Calculations on BaMgF4 in Cmc21 with r2SCAN0 yield a formation energy from the elements of -4.11 eV/atom.

Measurements on CuZn (Pm-3m) find a volume of 12.77 Å³/atom (diffraction). Calculations on β-brass (CuZn) with AM05 yield an average volume per atom of 12.3 A^3/atom.

Experimentally, ReSi (P213) has a formation enthalpy of -52.7 kJ/mol, or -0.273 eV/atom (298 K). With PET-MAD (a learned potential that was trained on r2SCAN), at its own relaxed structure and not DFT's, we obtain for B20 ReSi a formation energy from the elements of -0.28 eV/atom.

Calculations on full-Heusler Ru2VGe with r2SCANh yield a spin moment per V atom of 1.07 μB.